Computed values

## α-tetrafluoromethane in C2/c
HSE06+D3 results
remark: doubtful: the pseudopotential, basis or grid may have caused an error
V/N: 13.4 Å3/atom
observed: volume = 13.28 Å³/atom (diffraction)

## orthorhombic ZnCaBaS₃ in Cmcm
PBEsol results
V/N: 23.6 Å3/atom